Simulation summary

Calculations on LuMg8Rb2Sb8Y in C2/m (+2% (001) biaxial strain) with revPBE yield a calculated band gap of 0.4 eV.
With SCAN, we obtain for B5GaN6 in P-62m (-0.8% (11-20) biaxial strain) a calculated band gap of 4.3 eV.
With DFT-LDA, we obtain for C5NbTa2Ti2 in R3m a calculated band gap of 0.0 eV.
With GW (G₀W₀@PBE), we obtain for h-BN (-3% (0001) biaxial strain) a calculated band gap of 5.4 eV. In experiments on unstrained BN (h-BN, P63/mmc), the band gap is 6.1 eV.
Calculations on GaInSe2 in P-6m2 with PBE0@PBE yield a calculated band gap of 1.7 eV.
With DFT-LDA, we obtain for N7Sc5Y2 in R-3m a calculated band gap of 0.0 eV.
With DFT-LDA, we obtain for B12Th in Fm-3m (+2.4% biaxial (111) strain at constant perpendicular cell length) a calculated band gap of 0.0 eV.
Calculations on CN5Ti6 in C2/m (-3% (001) biaxial strain) with GGA-PBEsol yield a calculated band gap of 0.0 eV.
Calculations on Janus SSeSn with GW (G₀W₀@PBE) yield a calculated band gap of 1.3 eV. Measurements on SSeSn (alloy, P-3m1) find a band gap of 1.59 eV (nanostructure, diffuse reflectance).
With GGA-PBE, we obtain for N2WZr in P-6 (-1% (10-10) biaxial strain) a calculated band gap of 0.0 eV.
With GGA-PBEsol, we obtain for a sheet of WSe2 (on the lattice of PtSe2) a calculated band gap of 0.0 eV.
With revPBE+D3(BJ), we obtain for IK in Fm-3m a calculated band gap of 4.3 eV. In experiments on it, the band gap is 6.2 eV (B1 (NaCl-type)).
With r2SCAN+SOC, we obtain for WZ AlAs a calculated band gap of 2.0 eV. When AlAs (zincblende, F-43m) is measured, the band gap is 2.15 eV (298 K).
Calculations on a two-dimensional structure of Se2Te2VZr (biaxial strain ε_∥ = +2.4%) with HSE yield a calculated band gap of 0.0 eV.
Calculations on zinc blende BP in F-43m with HSEsol yield a calculated band gap of 1.9 eV. Experiment gives it a band gap of 2.0 eV (adamantine, 300 K).
With GW (G₀W₀@PBE), we obtain for cubic GaN a calculated band gap of 2.7 eV. Experiment gives GaN (F-43m) a band gap of 3.3 eV (zincblende, 0 K).
With HSE06@PBE, we obtain for Al3AsGa3P5 in P3m1 (+1% (0001) biaxial strain) a calculated band gap of 2.0 eV.
With r²SCAN, we obtain for MgScGaO4 in R3m a calculated band gap of 3.9 eV.
Calculations on ClNi3SbY2 in R3m with GGA-PBE yield a calculated band gap of 0.0 eV.
With GGA-PBE, we obtain for HfS4Sn in Cmmm (-2% (001) biaxial strain) a calculated band gap of 0.0 eV.
Calculations on Mg2O3Zn in C2/m (-2% (010) biaxial strain) with GGA-PBE yield a calculated band gap of 3.0 eV.
Calculations on α-Si3N4 in P31c (+1.6% uniaxial strain along [11-20]) with GFN1-xTB (tight binding) yield a calculated band gap of 4.9 eV. When unstrained Si3N4 (P31c) is measured, the optical gap is 5.6 eV (powder, diffuse reflectance edge).
With HSE, we obtain for CdO4SnZn in Pmc21 (P = 16 GPa) a calculated band gap of 2.5 eV.
With DFT-LDA, we obtain for Cd2RhW in Fm-3m (in the MnRhCd2 lattice) a calculated band gap of 0.0 eV.
With RPBE, we obtain for NV in P63/mmc (NiAs-type input structure) a calculated band gap of 0.0 eV. Experimentally, NV (NaCl type, Fm-3m) has a band gap of 0 eV (a metal, no gap).
Calculations on WMoN in P2/m (+1.5% shear strain between [010] and [100]) with GGA-PBE yield a calculated band gap of 0.0 eV.
With HSE, we obtain for Pb5Se6Sn in P2/m (-0.8% (010) biaxial strain) a calculated band gap of 0.4 eV.
With HSE, we obtain for GeSc2Se2Te2 in R3m a calculated band gap of 0.0 eV.
Calculations on I2Li2NbP2Ta in P-6m2 with PW91 yield a calculated band gap of 0.0 eV.
With vdW-DF-cx, we obtain for HgLuV in Fmm2 a calculated band gap of 0.0 eV.
Calculations on BiCl4Li in C2/m with PBE+D3(BJ) yield a calculated band gap of 2.8 eV.
Calculations on NiAs-type BaO in P63/mmc (+0.5% biaxial strain in the (0001) plane) with DFT-LDA yield a calculated band gap of 2.4 eV. Experiment gives unstrained BaO (phase not stated) a band gap of 3.8 eV (123 to 303 K).